DFT results

Within r2SCAN meta-GGA, In2Bi in P63/mmc is found to have an E_form of 0.03 eV per atom.

Within HSE06 hybrid DFT, Ca2PbSnTe4 in P4/mmm is found to have a calculated electronic band gap of 0.78 eV.

When CuCr2O4 (I41/amd) is measured, the ordered moment is 2.61 μB (for Cr, the total of its ferrimagnetic and antiferromagnetic components, at 2 K, by neutron diffraction, on a powder) and the net moment is 0.104 μB/atom (at 2 K, by SQUID magnetometry, on a powder). CuCr2O4 in I41/amd was studied in HSE06 hybrid DFT, where its largest local moment equals 2.43 Bohr magnetons, its net magnetization equals 0.00 T and its lowest energy among non-FM spin configurations, referenced to FM equals -10.7 meV per magnetic atom.

Within r2SCAN meta-GGA, CsTe2S4 in P21/c is found to have an E_form of -0.30 eV per atom.

Within r2SCAN+D4, CClF3 in Cmc21 is found to have a net spin moment of 0.00 μ_B/atom.

Within G₀W₀@r2SCAN, CaWO4 in I41/a is found to have a calculated difference between the direct and fundamental G0W0 band gaps without excitonic effects of 0.00 eV.

Within HSE06 hybrid DFT, CuBeGaSe3 in Cc is found to have a calculated electronic band gap of 1.85 eV.

When KMnPO4 (phase not stated) is measured, the density is 3.2 g/cm³ (single crystal, 293 K). Within r2SCAN+U, KMnPO4 in P-1 is found to have a ρ of 2.99 g/cm³ and a signed distance to the hull of all other phases (positive above) of -29 meV/atom.

Tl2HgSnTe4 in I-42m (light: sun, lifetime: 1, gap: HSE06, bands: semilocal, shift: 0.17) was studied in AMSET (on r2SCAN's bands) (remark: with an input set by hand), where its electron mobility μ_n in the solar cell equals 188.1 cm2/V·s and its hole mobility μ_p in the solar cell equals 26.5 cm2/V·s.

Within r2SCAN meta-GGA, KAuTl4 in Pmma is found to have an E_form of -0.15 eV per atom.

NiAsO3 in P-31m was studied in r2SCAN+U, where its calculated electronic band gap equals 2.41 eV.

Within r2SCAN meta-GGA, Mg2AgIn8 in P4/mmm is found to have a net spin moment of 0.00 μ_B/atom.

BaAg3F6 in Cmmm was studied in r2SCAN meta-GGA, where its cell volume per atom equals 18.1 Å³ per atom.

In the lab, AgGaSe2 (I-42d) shows a band gap of 1.7 eV (optical absorption edge). chalcopyrite AgGaSe2 in I-42d was studied in HSE06 hybrid DFT, where its calculated electronic band gap equals 1.40 eV.

Sb2O5 in C2/c was studied in r2SCAN meta-GGA, where its shear modulus G equals 89 GPa and its Young's modulus (Y) equals 224 GPa.

TiNb2C2 in R-3m was studied in r2SCAN meta-GGA, where its shear modulus G equals 141 GPa and its Young's modulus (Y) equals 352 GPa.

Within r2SCAN meta-GGA, PdTe5 in P2/m is found to have a K_0 of 34 GPa.

Sr3Fe2O7 in I4/mmm (double counting: following, bands: pbesol, kelvin: 600) was studied in PBEsol+DMFT at 600 K, paramagnetic, where its PM-state E_gap (DMFT) equals 0.0 eV, its largest long-lived local moment along one axis in paramagnetic DMFT equals 3.75 Bohr magnetons and its max. local √⟨m_z²⟩ (DMFT) equals 3.91 Bohr magnetons.

Fe3Co in P4/mmm was studied in r2SCAN meta-GGA, where its calculated electronic band gap equals 0.00 eV.

Within r2SCAN+DMFT at 600 K with a fixed double counting, paramagnetic, Mn5ZnGa4 in P4/mmm is found to have a PM-state E_gap (DMFT) of 0.0 eV, a max. local √⟨m_z²⟩ (DMFT) of 3.24 Bohr magnetons and a largest long-lived local moment along one axis in paramagnetic DMFT of 2.96 Bohr magnetons.

Ta3NiB3 in Cmcm was studied in r2SCAN+DMFT at 600 K with a fixed double counting, where its magnetic-ion share of the DMFT DOS at the gap edge where that share is smaller (0 if gapless or if a wide band sets the gap) equals 0.00 %.

The (001) surface of BaIn2Sb4 in Pnma was studied in r2SCAN+rVV10, where its E_surf equals 0.45 J/m^2.

Within r2SCAN meta-GGA, HfNbC2 in R-3m is found to have a shear modulus G of 208 GPa and a Young's modulus (Y) of 501 GPa.

Within G₀W₀@HSE06, BaMo2O6(SeO3) in P21 is found to have a min. E_g^dir (G0W0, HSE06 start) of 5.85 eV and a G0W0 offset of the lowest direct gap above the band gap (HSE06 starting point) of 0.02 eV.